How well do first-principles methods describe Cu2ZnGeTe4 (I-42m)?

Density. In the lab it is 6.067 g/cm³ (stannite, 300 K, X-ray). Calculations give 6.07 g/cm³ with HSEsol, 5.919 g/cm³ with DFT-r2SCAN, 6.01 g/cm³ with r²SCAN+rVV10, 5.85 g/cm³ with DFT-HSE06, 6.285 g/cm³ with DFT (LDA) and 6.05 g/cm³ with DFT-PBEsol.

Lattice thermal conductivity at 300 K. Experiment gives 3.8 W/(m K) (thermal conductivity, 295 K, less the electrons' part, room-temperature lattice conductivity). Calculations give 7.424 W/(m K) with PET-OMat-S (machine-learned potential), 10.49 W/(m K) with DFT-PBEsol, 11 W/(m K) with r²SCAN+rVV10, 10.17 W/(m K) with DFT-r2SCAN, 11.15 W/(m K) with PET-MAD-S 1.6 (machine-learned potential) and 7.819 W/(m K) with PET-OMat-S+D3(BJ) (machine-learned potential).

Lattice constant a. In the lab it is 5.954 Å (reported as stannite, Cu/Zn disorder likely, X-ray diffraction) and 5.977 Å (stannite, 300 K). Calculations give 6.027 Å with DFT-r2SCAN, 5.99 Å with DFT-PBEsol and 5.914 Å with DFT (LDA).

Lattice constant c. Experiment gives 11.918 Å (powder X-ray diffraction) and 11.85 Å (powder). Calculations give 11.72 Å with DFT (LDA), 11.86 Å with DFT-PBEsol and 11.98 Å with DFT-r2SCAN.